DFT results

## Ba2V4Te3O18 (No. 15)
LDA results
cell length a: 19.579 Å
lattice parameter b: 5.421 Å
lattice parameter c: 14.468 Å
β: 99.06 °

## triclinic CuWO4
r2SCAN+rVV10 results
remark: in its own antiferromagnetic order
magnetic moment per atom: 0.00 μB/atom

## rock-salt YbS
PBE+D3 results
compression modulus: 69 GPa
measured: bulk modulus = 74 GPa

## orthorhombic I
BEEF-vdW results
cell volume per atom: 50.0 Å³ per atom
measured: volume = 42.63 Å³/atom (diffraction)

## CaAl4O7 (C2/c)
optB86b-vdW results
cell length a: 12.871 Å
lattice parameter b: 8.915 Å
lattice parameter c: 5.466 Å
β: 106.14 °
measured: a = 12.894, b = 8.89, c = 5.449 Å (powder, X-ray diffraction, on the paper's own axes)

## CdI2-type TiCl2
PBEsol results
cell length a: 3.214 Å
lattice parameter c: 6.795 Å
measured: a = 3.561, c = 5.875 Å

## Li2EuGeS4 (No. 121)
BEEF-vdW results
magnetic moment per atom: 0.88 μB/atom

## B2 ScPt
optB88-vdW results
heat of formation: -1.31 eV atom⁻¹
measured: formation enthalpy = -209.6 kJ/mol

## Pr2Te4O11 (C2/c)
optB86b-vdW results
cell length a: 12.729 Å
lattice parameter b: 5.246 Å
lattice parameter c: 16.358 Å
β: 106.36 °

## monoclinic CuF2
optB86b-vdW results
remark: in its own antiferromagnetic order
magnetic moment per atom: 0.00 μB/atom

## Bi7O5F11 (No. 5), at the r²SCAN equilibrium geometry
G0W0@PBE results
calculated band-gap energy: 5.74 eV
measured: band gap = 4.05 eV (UV-vis diffuse reflectance)

## AlB2-type HfB2
PBEsol results
modulus of elasticity in shear (isotropic): 254 GPa
isotropic modulus of elasticity E: 577 GPa
isotropic Poisson ratio ν: 0.133
elastic stiffness coefficient c11: 622 GPa
elastic stiffness coefficient c12: 67.7 GPa
elastic stiffness coefficient c13: 130 GPa
measured: shear modulus = 228 GPa, Young's modulus = 497 GPa (polycrystal), Poisson's ratio = 0.12 (298 K)

## L10 PtHg
B3LYP results
cell volume per atom: 18.7 Å³ per atom
measured: volume = 16.88 Å³/atom (diffraction)

## LuNi2B2C (No. 139)
LAK results
cell volume per atom: 10.7 Å³ per atom

## IrS2 (No. 62)
HSE06 results
calculated band-gap energy: 1.38 eV
measured: optical gap = 0.9 eV (298 K)

## wurtzite-stannite Cu2CdGeS4 (No. 31)
SCAN results
calculated band-gap energy: 0.69 eV
measured: band gap = 2.05 eV (orthorhombic wurtzite-like, quoted from earlier experiment)

## LuRh2 Laves phase
AM05 results
cell volume per atom: 16.7 Å³ per atom
measured: volume = 16.58 Å³/atom (diffraction)

## rock-salt LiCl (Fm-3m)
RPBE results
modulus of elasticity in shear (isotropic): 16.5 GPa
isotropic modulus of elasticity E: 41.2 GPa
isotropic Poisson ratio ν: 0.249
elastic stiffness coefficient c11: 40.3 GPa
elastic stiffness coefficient c12: 20.9 GPa
elastic stiffness coefficient c13: 20.9 GPa
measured: shear modulus = 19.23 GPa (rock salt, 295 K, Hill average of measured single-crystal constants, ultrasonic pulse), Young's modulus = 47.97 GPa (NaCl structure, polycrystal, 298 K, Voigt-Reuss-Hill average of single-crystal constants, from single-crystal elastic constants), Poisson's ratio = 0.248 (rock salt, 295 K, Hill average of single-crystal constants, ultrasonic pulse), C11 = 49.4 GPa (rock-salt, single crystal, 298 K), C12 = 23.1 GPa (single crystal, 300 K)

## dolomite CaMg(CO3)2
HSEsol results
calculated band-gap energy: 7.21 eV

## ZnWO4 (P2/c)
r2SCAN+rVV10 results
static εr: 17.3
measured: static permittivity = 15 (microwave permittivity)

## V5Si3 (No. 140)
r2SCAN results
cell length a: 9.361 Å
lattice parameter c: 4.702 Å
measured: a = 9.428, c = 4.755 Å (tetragonal)

## Pd2MnSn (Fm-3m)
r2SCAN results
magnetic moment per atom: 1.10 μB/atom
measured: saturation moment per atom = 1.05 μB

## PbFeO(BO3) (No. 62)
HSE06+D3 results
elastic stiffness coefficient c33: 122 GPa
elastic stiffness coefficient c44: 74.5 GPa
elastic stiffness coefficient c66: 50.3 GPa

## Li2B4O7 (No. 110)
r2SCAN results
cell length a: 9.439 Å
lattice parameter c: 10.489 Å
measured: a = 9.477 Å